Simulation summary

Crystal	Space group	Case	Theory	Remark	E_f [eV atom⁻¹]	measured
orthorhombic PtF4	Fdd2	-	WC	doubtful: it includes the strain energy of another functional's geometry	-1.26	formation enthalpy = -681.2 kJ/mol (at 298 K, by solution calorimetry)
2H-WTe2	P63/mmc	sheet, 1 layer	DFT-PBE	doubtful: it includes the strain energy of another functional's geometry	0.04	-
rhombohedral Ru3AlLa2	R-3m	-	PET-OMat-S (machine-learned potential)	-	-0.29	-
tetragonal ZnMgSi2As4	I-4	-	PET-OMat-S+D3(BJ) (machine-learned potential)	-	-0.19	-
monoclinic PtPdTe2	Pm	-	DFT-PBE	-	-0.28	-
orthorhombic BN	Fmm2	2D form, layer number N = 1	rSCAN	doubtful: it includes the strain energy of another functional's geometry	-1.42	-
hexagonal Pd2Ge	-	-	DFT-PBE	-	-0.53	-
Ti3Ta2Nb3C4	P3m1	-	PET-OMAD-S (machine-learned potential)	-	-0.65	-
Hf3Ti5N4	Amm2	-	DFT-PBE	doubtful: it includes the strain energy of another functional's geometry	-1.30	-
rhombohedral Pt4KCsSe6	R3m	-	DFT (LDA)	doubtful: it includes the strain energy of another functional's geometry	-0.62	-
cubic LiH	Fm-3m	-	DFT-PBEsol	-	-0.45	formation enthalpy = -90.54 kJ/mol, or -0.4692 eV/atom (powder, 298.15 K, National Bureau of Standards evaluation of thermochemical measurements)
BiSb2AsSeTe5	Cm	-	PET-MAD-S 1.6+D3(BJ) (machine-learned potential)	-	-0.14	-
trigonal Sn3TiO8	P3m1	-	DFT-PBE	doubtful: it includes the strain energy of another functional's geometry	-1.69	-
monoclinic Ga5In2AlAs8	Cm	-	DFT (LDA)	-	-0.30	-
tetragonal HfGeSi4N8	I-4	-	PW91	doubtful: it includes the strain energy of another functional's geometry	-0.86	-
rhombohedral Pb3Ba	R-3m	-	PBE+D3(BJ)	doubtful: it includes the strain energy of another functional's geometry	-0.39	formation enthalpy = -176 kJ/mol, or -0.456 eV/atom
hexagonal FeZr6S2	P-62m	-	DFT-PBEsol	-	-0.84	-
B2 NiAl	Pm-3m	-	DFT (LDA)	doubtful: it includes the strain energy of another functional's geometry	-0.69	formation enthalpy = -118.5 kJ/mol (β)
trigonal WSiC2	P3m1	-	optB86b-vdW	doubtful: it includes the strain energy of another functional's geometry	0.29	-
cubic SnSe2	Fd-3m	-	DFT-PBE	-	-0.34	SnSe2 (P-3m1): formation enthalpy = -124.7 kJ/mol, or -0.4308 eV/atom (298 K)
monoclinic Zn2CdMgO4	Cm	-	PBE+D3(BJ)	doubtful: it includes the strain energy of another functional's geometry	-1.61	-
CuPt-type AlInP2	-	-	rVV10	doubtful: it includes the strain energy of another functional's geometry	-0.41	-
hexagonal AgPt	P-6m2	-	PET-OMat-S (machine-learned potential)	-	-0.05	-
cubic YB6	Pm-3m	-	PBE+rVV10L	doubtful: it includes the strain energy of another functional's geometry	-0.40	-
BiSbSe2I2	P21/m	sheet, 1 layer	PET-OMat-S+D3(BJ) (machine-learned potential)	-	-0.43	-
LiY3S3TeSe	P-6	-	DFT-PBEsol	-	-1.39	-
AgSn2	I4/mmm	-	AM05	doubtful: it includes the strain energy of another functional's geometry	0.00	-
monoclinic AlGa3In4N8	Pm	-	PET-MAD-S 1.6+D3(BJ) (machine-learned potential)	-	-0.49	-
orthorhombic AlGaP2	Pmc21	-	DFT-PBE	-	-0.52	-
C11b WSi2	-	-	optB88-vdW	doubtful: it includes the strain energy of another functional's geometry	-0.16	formation enthalpy = -0.318 eV/atom (C11 tetragonal)
WMoTe4	P21/m	-	PET-OMat-S (machine-learned potential)	doubtful: it includes the strain energy of another functional's geometry	-0.17	-
monoclinic TaTiO4	P21/c	-	DFT-PBE	-	-2.85	-